Computed values

Crystal	Space group	System	Theory	Result	measured
AlTaO4	C2/m	-	DFT (r2SCAN)	volume per atom 11.7 Å³ per atom	volume = 11.73 Å³/atom (diffraction)
PbHgBe2Te4	P3m1	-	PET-MAD-S 1.6 (machine-learned potential)	lowest zone-centre optic mode frequency (negative when imaginary) 15.02 cm⁻¹	-
TbFCl2	C2/c	-	hybrid DFT (HSE06)	volume per atom 21.2 Å³ per atom	-
alpha-Ti	P63/mmc	+1.2% biaxial strain in the (10-10) plane	hybrid DFT (HSE06)	lowest zone-centre optic mode frequency (negative when imaginary) 34.98 cm⁻¹	-